ordered Hf₀.₅Zr₀.₅MoN₂ (space group P4/mmm, no. 123); MACE-MPA-0 (machine-learned potential); cell volume per atom 11 Å3/atom
B11 TiCu; EAM (force field); cell volume per atom 15 Å3/atom; vs measured: volume 14.22 Å³/atom (diffraction)
cubic CdS (space group F4̄3m, no. 216); PET-OMAD-S (machine-learned potential); cell volume per atom 25 Å3/atom; vs measured: volume 24.81 Å³/atom (diffraction)
TiWAlC (space group P6₃mc, no. 186); PW91; cell volume per atom 14 Å3/atom
hcp Cd, under 3 GPa; WC; cell volume per atom 20 Å3/atom; vs measured: Cd (P63/mmc) at ambient pressure: volume 21.59 Å³/atom (diffraction)
Cs₂Sb₂Al₂O₇ (space group P3̄m1, no. 164); PET-OMat-S+D3(BJ) (machine-learned potential); cell volume per atom 20 Å3/atom
NaCl; r²SCAN; cell volume per atom 22 Å3/atom; vs measured: volume 22.19 Å³/atom (diffraction)
Cu3Au-type PtCu₃; r²SCAN; cell volume per atom 13 Å3/atom
Ni₃Cu₃Sn₂ (space group P6̄m2, no. 187); GGA-PBE; cell volume per atom 14 Å3/atom
carobbiite (KF), under 3 GPa; GGA-PBEsol; cell volume per atom 17 Å3/atom; vs measured: KF (Fm-3m) at ambient pressure: volume 19.11 Å³/atom (diffraction)
Ti₂CuAl (space group P3m1, no. 156); PET-MAD-S 1.6 (machine-learned potential); cell volume per atom 15 Å3/atom
gamma-VH2 (space group Fm-3m); r²SCAN; cell volume per atom 6 Å3/atom; vs measured: volume 6.49 Å³/atom (diffraction)